Computed values

DFT-LDA predicts that SrCaCo4N4 (I422) has a computed bandgap energy of 0.00 eV. r²SCAN predicts that hexagonal Cr1 P2 (P$\bar{6}$m2) (remark: doubtful: the gap is so narrow that the bands may be inverted) has an electron band mass of 0.56 m0. GGA-PBEsol gives cubic La2 Sc1 Se6 Ti1 (Fm$\bar{3}$m) (at 1 GPa) a computed bandgap energy of 0.00 eV. GGA-PBEsol gives orthorhombic Se1 Sn2 Te2 (Cmc2$_1$) (under uniaxial strain of -0.75% in the [100] direction) a density of states N(E) averaged over approximately E$_F$ ± 0.2 eV of 0.504 states/eV per atom, an energy relative to the unstrained structure of 0.089 meV per atom and a uniaxial tensile stress (negative in compression) of -0.188 GPa. optB88-vdW predicts that monoclinic Br4 C6 O6 Ru2 (C2/m) (remark: doubtful) has an electron band mass of 3.67 m0. PET-MAD-S 1.6+D3(BJ) (machine-learned potential) gives rhombohedral Ag1 Ca1 Cl1 Te1 (R$\bar{3}$m) a volume of 26.1 Å³ per atom. r²SCAN gives beta-Nb$_2$C (P$\bar{3}$1m) a volume of 14.0 Å³ per atom. AM05 gives monoclinic C2 Mo1 N4 Ru1 Ta4 (Cm) (+1.5% biaxial strain in (001), no Poisson relaxation) a density of states N(E) averaged over approximately E$_F$ ± 0.4 eV of 0.444 states/eV per atom, an energy relative to the unstrained structure of 9.804 meV per atom and a half-trace of the in-plane stress tensor (compression negative) of 8.903 GPa. r²SCAN gives monoclinic Co1 Fe5 Ge1 Mn1 (P2/m) (P2/m chemical order, 29% hetero-pairs) a magnetization M of 2.19 μ_B/atom. HSE gives tetragonal Ag5 Mg1 Sr1 (I$\bar{4}$m2) ((001) in-plane biaxial strain of -1%) a volume of 21.1 Å³ per atom. HSE gives hexagonal N2 Sc3 Sn1 (P6$_3$/mmc) (remark: without LO-TO splitting) a highest optical phonon frequency at Γ of 548 cm^-1. GGA-PBEsol gives orthorhombic Cu4 Ge4 Y3 (Immm) (under uniaxial strain of -1.5% in the [001] direction) an energy relative to the unstrained structure of 2.500 meV per atom and a uniaxial tensile stress (negative in compression) of -3.199 GPa. r²SCAN predicts that tetragonal F1 Nb1 O3 Rb2 (I4mm) has a harmonic average of the effective mass of holes over crystal directions of 1.659 m0. Measurements on CdSe (F-43m) find an electron mass of 0.119 m_e (film, doped, 10.5 nm, 4.2 K, cyclotron resonance). GLLB-SC gives zinc-blende CdSe (F-43m) (+2.25% uniaxial strain along [111], other dimensions held) an electron band mass of 0.09 m0. GGA-PBEsol gives tetragonal Ge1 Pb3 Se4 (I4/mmm) an arithmetic mean of the Voigt and Reuss shear moduli of 31.72 GPa, a VRH Young's modulus of 80.05 GPa, an elastic stiffness coefficient c$_{11}$ of 145.0 GPa, an elastic stiffness coefficient c$_{12}$ of 10.75 GPa, an elastic stiffness coefficient c$_{13}$ of 12.17 GPa and an elastic stiffness coefficient c$_{33}$ of 143.8 GPa. r²SCAN gives monoclinic La2 Na1 O6 Ta1 (P2$_1$/c) (+3% shear deformation between [010] and [001]) an energy relative to the unstrained structure of 2.605 meV per atom and a shear stress τ of 2.011 GPa.